Calculated properties

| compound | symmetry | case | measured | theory | remark | volume [Å³/atom] |
|---|---|---|---|---|---|---|
| HfTiFe4 | P-3m1 | - | - | GGA-PBE | - | 13.5 |
| ScAlO3 | I4/mcm | at p = 3 GPa | ScAlO3 (Pnma) at ambient pressure: volume = 9.30 Å³/atom (diffraction) | GGA-PBEsol | - | 9.2 |
| Sn2CTe6 | C222 | at p = 2 GPa | - | GGA-PBE | - | 40.6 |
| MgAl2 | P-3m1 | - | - | DFT-LDA | - | 17.7 |
| ZrSi | Fm-3m | - | ZrSi (Cmcm): volume = 17.49 Å³/atom (diffraction) | GGA-PBEsol | - | 19.1 |
| HgV2P2O10 | Fdd2 | - | - | PBE+U | - | 11.6 |
| Ba2Ca2GdGe9 | R3m | - | - | PBE+U | - | 24.3 |
| Y2O2Te | I4/mmm | - | - | r2SCAN meta-GGA | - | 19.2 |
| Ag2GaAlO4 | Pc | - | - | GGA-PBEsol | - | 13.0 |
| ZrTiC2 | R-3m | - | - | r2SCAN+SOC | - | 11.6 |
| Sn4SeTe3 | C2/m | - | - | PET-OMAD-S (machine-learned potential) | - | 29.8 |
| VNbO4 | Cmmm | at p = 10 GPa | - | MACE-MPA-0 (machine-learned potential) | - | 11.1 |
| Sn3Sb2 | Pn-3m | - | - | GGA-PBEsol | - | 35.2 |
| HfZrNi2Al2 | Amm2 | -2% (001) biaxial strain | - | GGA-PBEsol | - | 15.0 |
| trigonal Te | P3221 | uniaxial strain ∥ [11-20]: +1.6% | unstrained Te (P3121): volume = 34.00 Å³/atom (diffraction) | PBE+D3(BJ) | - | 32.3 |
| NbReS2Se2 | P3m1 | - | - | PBE+D3(BJ) | - | 18.9 |
| HfNb3O8 | Pmm2 | - | - | GGA-PBE | - | 10.9 |
| Cd3Ga2SnO8 | Cm | +1% (100) biaxial strain | - | MACE-MPA-0 (machine-learned potential) | - | 13.5 |
| Li2ScBiS4 | C2/m | - | - | GGA-PBE | - | 20.1 |
| In3Al2As5 | I-4m2 | - | - | MACE-MPA-0+D3(BJ) (machine-learned potential) | - | 26.1 |
| In3ScN4 | P3m1 | - | - | r2SCAN+rVV10 | - | 15.1 |
| CsC8 | Fddd | - | - | PET-OMAD-S (machine-learned potential) | - | 13.9 |
| CsMn2P2 | I4/mmm | - | volume = 23.87 Å³/atom (diffraction) | DFT-LDA | doubtful: the run may have ended in a false, metastable or unconverged electronic or spin state | 19.8 |
| YScTa2O8 | C2 | - | - | MACE-MPA-0 (machine-learned potential) | - | 12.0 |
| RbFe11O17 | R3m | - | - | PBE+U | - | 13.1 |
| MoPb2 | P6222 | - | - | optB88-vdW | - | 22.6 |
| Ge2SiC | P-6m2 | - | - | GFN1-xTB (tight binding) | doubtful: it relaxed to a cell whose proportions differ from the given one's by over 8% | 26.4 |
| In3GaAlAs5 | R3m | - | - | MACE-MPA-0+D3(BJ) (machine-learned potential) | - | 26.2 |
| orthorhombic BaBr2 | Pnma | - | volume = 33.90 Å³/atom (diffraction) | r2SCAN meta-GGA | - | 34.6 |
| Ga2Al2SbPAs2 | Aem2 | -1.5% biaxial strain in the (010) plane | - | r2SCAN meta-GGA | - | 23.1 |
| sphalerite (ZnS) | - | +2.4% (001) biaxial strain | unstrained ZnS (F-43m): volume = 20.51 Å³/atom (diffraction) | Stillinger-Weber (force field) | - | 20.1 |
| PbZnSe2 | P3m1 | - | - | PET-MAD-S 1.6 (machine-learned potential) | - | 30.0 |